Calculated properties

At the PET-OMAD-S (machine-learned potential) level, Nb2VN3 (P-6m2) (at 4 GPa) shows a mean atomic volume of 9.8 A^3/atom.

According to DFT (LDA), GeSnBr2I2 (R3m) has a mean atomic volume of 32.2 A^3/atom.

At the revPBE level, PtSn4 (No. 68) (biaxial ε∥ = -1%, (001) plane) shows a mean atomic volume of 25.3 A^3/atom. Measurements on unstrained PtSn4 (Ccce) find a volume of 23.39 Å³/atom (diffraction).

At the DFT (LDA) level, fluorite-type CoSi2 (biaxial ε∥ = -2%, (001) plane) shows a mean atomic volume of 12.1 A^3/atom. Experimentally, unstrained CoSi2 (Fm-3m) has a volume of 12.87 Å³/atom (diffraction).

According to DFT-PBE, Ni2AsSb (No. 187) (at 8 gigapascals) has a mean atomic volume of 15.2 A^3/atom.

At the DFT-PBEsol level, FeSi-type CrSi (uniaxially strained by +0.5% along [111]) shows a mean atomic volume of 11.8 A^3/atom. In the lab, unstrained CrSi (P213) shows a volume of 12.33 Å³/atom (diffraction).

At the DFT-PBE level, FeNi4S8 (R-3m) (remark: doubtful) shows a mean atomic volume of 16.9 A^3/atom.

According to vdW-DF-C09, HfCl3 (No. 162) has a mean atomic volume of 22.8 A^3/atom.

At the PET-OMAD-S+D3(BJ) (machine-learned potential) level, KAuZrS3 (No. 63) shows a mean atomic volume of 20.6 A^3/atom.

At the DFT-PBE level, fluorite TiO2 (No. 225) shows a mean atomic volume of 9.5 A^3/atom. In experiments on TiO2 (P42/mnm), the volume is 10.41 Å³/atom (diffraction).

At the PBE+D3(BJ) level, In2TeSe (No. 160) (at 4 gigapascals) shows a mean atomic volume of 28.7 A^3/atom.

At the MACE-MPA-0 (machine-learned potential) level, In4P3N (No. 215) shows a mean atomic volume of 23.4 A^3/atom.

At the DFT-PBEsol level, cubic perovskite BaTiO3 shows a mean atomic volume of 12.5 A^3/atom. As measured, BaTiO3 (Pm-3m) has a volume of 12.89 Å³/atom (diffraction).

According to DFT (r2SCAN), Ba2TiPbO6 (P4/mmm) (at 5 GPa) has a mean atomic volume of 13.8 A^3/atom.

According to SevenNet-l3i5 (machine-learned potential), SnGeSiN4 (No. 6) has a mean atomic volume of 13.2 A^3/atom.

At the DFT-PBE level, matlockite-type BaFCl (biaxial ε∥ = +0.8%, (001) plane) shows a mean atomic volume of 24.1 A^3/atom. Measurements on unstrained BaFCl (P4/nmm) find a volume of 23.25 Å³/atom (diffraction).

According to DFT-PBEsol, Ag2CuSn (No. 25) has a mean atomic volume of 16.8 A^3/atom.

At the DFT-PBEsol level, InGaAl2O6 (R3) (-3% uniaxial strain along [11-20]) shows a mean atomic volume of 9.6 A^3/atom.

At the PET-MAD-S 1.6 (machine-learned potential) level, MgAgN (No. 62) (uniaxially strained by -0.8% along [100]) shows a mean atomic volume of 13.2 A^3/atom.

According to DFT-PBE, rock-salt LaAs (No. 225) has a mean atomic volume of 29.7 A^3/atom. Experiment gives LaAs (Fm-3m) a volume of 28.72 Å³/atom (diffraction).

According to EAM (force field), TaW3Mo2 (Cm) has a mean atomic volume of 16.2 A^3/atom.

At the DFT-PBE level, AgO (No. 131) shows a mean atomic volume of 15.1 A^3/atom. Experimentally, AgO (C2/c) has a volume of 13.31 Å³/atom (diffraction).

According to PET-OMat-S (machine-learned potential), Ti6AlSiC4 (No. 187) (biaxial ε∥ = +2%, (0001) plane) has a mean atomic volume of 12.8 A^3/atom.

At the DFT (r2SCAN) level, PtAuNi2Si2 (No. 156) (biaxial ε∥ = -1.5%, (0001) plane) shows a mean atomic volume of 13.9 A^3/atom.

At the BLYP level, LiGa3 (No. 221) shows a mean atomic volume of 19.1 A^3/atom.

At the MACE-MPA-0 (machine-learned potential) level, CdZnSe2 (No. 156) shows a mean atomic volume of 26.9 A^3/atom.

According to PBE+D3(BJ), Ca6P3Br2Cl (No. 157) has a mean atomic volume of 28.7 A^3/atom.

According to DFT-PBEsol, MnRhGe (No. 189) (uniaxially strained by -2% along [1-100]) has a mean atomic volume of 14.3 A^3/atom. Experiment gives unstrained MnRhGe (Ima2) a volume of 14.71 Å³/atom (diffraction).

According to DFT (r2SCAN), SrCd2Sb2 (P-3m1) has a mean atomic volume of 30.9 A^3/atom. Measurements on SrCd2Sb2 (P-3m1) find a volume of 30.04 Å³/atom (diffraction).

At the GFN1-xTB (tight binding) level, Ga5AlAs6 (No. 21) (biaxial ε∥ = -2%, (001) plane) shows a mean atomic volume of 23.2 A^3/atom.

According to rigid-ion Morse (force field), Al2O3 (No. 148) (biaxial ε∥ = -4.5%, (0001) plane) has a mean atomic volume of 8.1 A^3/atom. As measured, unstrained Al2O3 (R-3c) has a volume of 8.47 Å³/atom (diffraction).

According to PET-OMat-S (machine-learned potential), CsTiCl3 (P63/mmc) (-1.5% biaxial strain in the (0001) plane) has a mean atomic volume of 28.2 A^3/atom.